| Formula | Space group | Case | measured | Theory | Remark | Result |
|---|---|---|---|---|---|---|
| monoclinic AlB₃N₂P₂ | Cm | - | - | HSE06+D3 | - | calculated Eg^dir 3.061 eV; median of the energy distribution of optical transitions 7.349 eV |
| cubic PdCu₄Sb | F-43m | neutral Pd-on-Sb antisite, 24-atom supercell | - | rev-vdW-DF2 | - | density of states within about 0.4 eV of the Fermi energy 0.406 states/eV per atom |
| tetragonal InSnBi | I4mm | (100) surface, slab thickness = 3.6 Å | - | SOGGA | - | density of states within about 0.2 eV of the Fermi energy 0.604 states/eV per atom |
| monoclinic Ba₂SrTaO₆ | C2/m | - | - | HISS | - | density of states within about 0.2 eV of the Fermi energy 0.615 states/eV per atom |
| orthorhombic Rb₂Mg₃GeP₄ | C222 | neutral H interstitial defect, 30-site supercell, all Δμ = 0 relative to the elemental phases | - | DFT-PBEsol | - | formation enthalpy 0.60 eV |
| wurtzite-derived MgGeN₂ | - | Ir substituting for Ge, 1 out of 8 | - | mBEEF | doubtful: it includes the strain energy of another functional's geometry | ΔE_sub 5.32 eV |
| hexagonal BaPtBi | P-6m2 | neutral Pt vacancy, 24-atom supercell | - | r²SCAN+D3(BJ)-ATM+SOC | doubtful | density of states within about 0.4 eV of the Fermi energy 0.605 states/eV per atom |
| tetragonal Ga₂SiSe | I-42d | - | - | DFT-PBEsol | - | electron effective mass 0.07 m_e |
| tetragonal TiAl₃ | I4/mmm | Sc substituting for Al (site 2 of 5), dopant: Sc, 4.17% | - | DFT-r2SCAN | - | density of states within about 0.4 eV of the Fermi energy 0.439 states/eV per atom |
| monoclinic Ru₅PdGa₅Pb | C2 | two dopants in close proximity | - | PET-MAD-S 1.6 (machine-learned potential) | - | pair interaction energy (negative = attractive) -0.060 eV |
| MnFeCo2Ni4 | P4/mmm | Ag substituting for Co (next to 4 Mn and 8 Ni), 1 in 8 | - | AM05 | doubtful: it includes the strain energy of another functional's geometry | ΔE_sub 0.70 eV |
| Cd2HgZnSe4 | Amm2 | Al substituting for Cd, 1 in 8 | - | r²SCAN+SOC | doubtful: it includes the strain energy of another functional's geometry | ΔE_sub 0.23 eV |
| orthorhombic CuGeO₃ | Pmma | Fe substituting for Ge, 1 out of 6 | undoped CuGeO3 (orthorhombic chain germanate, Pmma): band gap 3.5 eV (optical absorption) | HSE12s | not the ground state | calculated maximum gap around the Fermi energy 3.450 eV; calculated electronic gap between occupied and empty levels 0.000 eV; total spin moment per cell 10 μ_B; highest spin moment of any atom 4.093 μ_B |
| orthorhombic Ag₂BiSbSe₄ | Imma | I substituting for Se (next to 3 Ag, 1 Bi and 2 Sb), 1 out of 16 | - | rMS-RPBEl | - | calculated electronic gap between occupied and empty levels 0.000 eV |
| TaMoN | P4/nmm | (101) surface, 5.7 Å film | - | DFT-r2SCAN | - | density of states within about 0.2 eV of the Fermi energy 0.688 states/eV per atom |
| monoclinic Mg₂HgZn₃S₆ | Cm | neutral Zn vacancy (site 3 of 3), 36-site supercell, all Δμ = 0 relative to the elemental phases | - | DFT-r2SCAN | - | formation enthalpy 4.17 eV |